Computed values

| crystal | symmetry | system | theory | remark | result | lab value |
|---|---|---|---|---|---|---|
| RhCuAl2 | P4/mmm | - | DFT (r2SCAN) | - | volume 13 Å³ per atom | - |
| Mg3ZnTe4 | P-43m | - | PET-OMAD-S (machine-learned potential) | - | transverse speed of sound in a polycrystal 1.758 km/s; elastic Debye temperature 185.3 K | - |
| Ni3C | P6322 | - | DFT (PBEsol) | - | density 8.260 g/cm³; mean distance to the nearest neighbour 1.865 Å; lattice constant a 4.521 Å; lattice constant c 4.273 Å; mean distance from the C site to its 6 nearest neighbours 1.865 Å | Ni3C (R-3c): density 7.957 g/cm³ (298 K) |
| NiAs-type PtSb | P63/mmc | - | PET-MAD-S 1.6 (machine-learned potential) | - | volume 21 Å³ per atom | volume 20.20 Å³/atom (diffraction) |
| In3PSb2 | Imm2 | - | DFT (LDA) | without LO-TO splitting | highest zone-center phonon 310 cm⁻¹ | - |
| delta-Al3Ni2 | P-3m1 | +3% uniaxial strain along [0001], other dimensions held | DFT (PBEsol) | - | resistivity times mean free path, ρλ (along c) 19.91 10⁻¹⁶ Ω m²; uniaxial stress, positive in tension 8.320 GPa | - |
| K2PdBr4 | P4/mmm | +1% uniaxial strain along [001] | DFT (PBEsol) | - | electron effective mass 0.73 electron masses | - |
| cubic Laves phase ZrMo2 | - | -2.4% biaxial strain in the (001) plane | DFT (PBE) | - | theoretical band gap 0.0 eV | unstrained ZrMo2 (Laves, Fd-3m): band gap 0 eV (a metal, no gap) |
| w-InN | - | -0.5% uniaxial strain along [0001] | DFT (PBEsol) | - | volume 15 Å³ per atom | unstrained InN (P63mc): volume 15.39 Å³/atom (diffraction) |
| α-LiFeO2-type LiInO2 | - | +2% biaxial strain in the (001) plane | PBE+D3 | - | volume 11 Å³ per atom | - |
| β-CuCl | - | - | PET-OMAD-S (machine-learned potential) | - | volume 18 Å³ per atom | volume 21.25 Å³/atom (diffraction) |
| cubic TiC | - | - | DFT (PBEsol) | - | bulk modulus 269 GPa | bulk modulus 240 GPa |